At the MGGAC level, ScNbMn<sub>2</sub> in #123 shows a net spin moment of 0.42 μ_B/atom.
At the PBEsol+SOC level, TiIrCoRu in #216 shows a net spin moment of 0.73 μ_B/atom.
At the r2SCAN meta-GGA level, Mn<sub>2</sub>Ga<sub>5</sub> in #127 (+2.4% biaxial strain in the (110) plane) shows a net spin moment of 0.80 μ_B/atom. In the lab, unstrained Mn2Ga5 (P4/mbm) shows a saturation moment per atom of 0.3871 μB (magnetisation measurement).
According to PBEsol+SOC, VIr4Co3 in I4/mmm has a net spin moment of 0.36 μ_B/atom.
According to revTPSS, YRu<sub>3</sub>AlSb in #187 has a net spin moment of 0.11 μ_B/atom.
At the r2SCAN meta-GGA level, NpRu<sub>2</sub> in #227 (remark: doubtful) shows a net spin moment of 0.79 μ_B/atom.
At the DFT (PBEsol) level, CrGaB<sub>2</sub>O<sub>6</sub> in #148 (+1.5% uniaxial strain along [0001]) shows a net spin moment of 0.30 μ_B/atom.
At the MS-PBEl level, TiNb<sub>2</sub>MoO<sub>6</sub> in #146 (on the lattice of TiV2MoO6) shows a net spin moment of 0.20 μ_B/atom.
According to DFT (PBEsol), CoPdPt in Imm2 (on the lattice of CoPdNi) has a net spin moment of 0.83 μ_B/atom.
According to r2SCAN+rVV10, Pd<sub>2</sub>Fe<sub>3</sub>Ni<sub>2</sub> in #160 has a net spin moment of 1.57 μ_B/atom.
At the r2SCAN meta-GGA level, NbCu<sub>7</sub> in #225 (+0.8% biaxial strain in the (001) plane) (remark: doubtful) shows a net spin moment of 0.23 μ_B/atom.
At the r2SCAN meta-GGA level, FeCo3Pt3 in Cm shows a net spin moment of 1.40 μ_B/atom.
At the HSE06 hybrid DFT level, Ni<sub>3</sub>Cd in #25 shows a net spin moment of 0.53 μ_B/atom.
According to vdW-DF-C09, Ru2RhCo4Ni in P4/mmm has a net spin moment of 0.32 μ_B/atom.
At the r2SCAN meta-GGA level, Eu<sub>2</sub>ZnH<sub>6</sub> in #164 shows a net spin moment of 1.55 μ_B/atom.
According to DFT (PBEsol), MnNi<sub>3</sub>Co in #107 (remark: doubtful: the cells may be in different spin or electronic states, so their differences needn't come from the stated change) has a net spin moment of 1.37 μ_B/atom.
At the optB88-vdW level, Sc<sub>2</sub>MnRh<sub>3</sub> in #65 shows a net spin moment of 0.74 μ_B/atom.
At the DFT-LDA level, C<sub>2</sub>CuN<sub>2</sub>Se<sub>2</sub> in #12 (at 2 GPa) (remark: doubtful) shows a net spin moment of 0.00 μ_B/atom.
At the r2SCAN meta-GGA level, RuPdCo in #156 shows a net spin moment of 0.72 μ_B/atom.
According to r2SCAN meta-GGA, Co<sub>7</sub>Ir in #139 has a net spin moment of 1.81 μ_B/atom.
At the r2SCAN meta-GGA level, Hf<sub>2</sub>MnNi<sub>3</sub> in #166 (spins up-up-down-down) shows a net spin moment of 0.00 μ_B/atom.
According to DFT-LDA, Cu<sub>2</sub>CoO<sub>3</sub> in #59 has a net spin moment of 0.45 μ_B/atom.
At the DFT-LDA level, CuCr<sub>4</sub>AlSe<sub>8</sub> in #216 shows a net spin moment of 0.85 μ_B/atom.
At the TASK level, KFeSe<sub>3</sub> in #166 shows a net spin moment of 0.00 μ_B/atom.